DFT results

Task: estimate the r2SCAN result for scandium titanium nitride (ScTi3N4) (space group Cmmm, #65).
Answer: energy of formation -1.99 eV per atom

Task: estimate the HSE06 result for TaSi4N7 (space group P6_3mc, #186).
Answer: energy of formation -1.01 eV per atom

Q: What does PBEsol give for ZnO2 (zinc dioxide) (space group Pa-3, #205)?
A: The energy of formation is -0.80 eV per atom.
As measured, ZnO2 (Pa-3) has a formation enthalpy of -300 kJ/mol.

Task: estimate the r2SCAN result for W4Ga (space group Fmmm).
Answer: energy of formation 0.03 eV per atom

Q: What does r²SCAN+rVV10 give for CuHgBe2GaTe5 (space group C222_1, #20)?
A: The energy of formation is -0.31 eV per atom.

Q: What does r²SCANh give for Ag8AsP7N16 (space group P-4, #81)?
A: The energy of formation is -0.10 eV per atom.

Q: What does r²SCANh give for silver palladium iridium sulfide (Ag15Pd2Ir15S32) (space group Pm, #6)?
A: The energy of formation is -0.44 eV per atom.

Task: estimate the PBE0 result for NaMn2FeO6 (space group Pnma).
Answer: energy of formation -1.74 eV per atom

Q: What does rev-vdW-DF2 give for Sn2TeI2 (space group R-3m, #166)?
A: The energy of formation is -0.42 eV per atom.

Task: estimate the r²SCAN+rVV10 result for CsMgSiTe3 (space group Pbcn, #60).
Answer: energy of formation -0.81 eV per atom

Task: estimate the r2SCAN result for ErPt intermetallic (space group P6_3/mmc, #194).
Answer: energy of formation -1.39 eV per atom
In the lab, ErPt (Pnma) shows a formation enthalpy of -237 kJ/mol (powder, direct synthesis calorimetry).

Task: estimate the r²SCAN+rVV10 result for barium zirconium titanium sulfide (Ba2ZrTiS6) (space group Cm, #8).
Answer: energy of formation -2.03 eV per atom